tetragonal CoNiAg [I4mm, No. 107]
functional: PET-OMat-S (machine-learned potential)
volume: 13 A^3/atom

BaZrF6 [Cmme], +1.5% biaxial strain in the (001) plane
functional: DFT (PBEsol)
volume: 15 A^3/atom
measured: unstrained BaZrF6 (Cmme): volume = 15.02 Å³/atom (293 K, diffraction)

hexagonal CeCuGe [P63/mmc, No. 194], under biaxial strain of -0.8% in the (0001) plane
functional: DFT (r2SCAN)
volume: 21 A^3/atom
measured: unstrained CeCuGe (P63/mmc): volume = 21.15 Å³/atom (diffraction)

orthorhombic Ir2In2B [Immm, No. 71], 3 GPa
functional: MACE-MPA-0 (machine-learned potential)
volume: 16 A^3/atom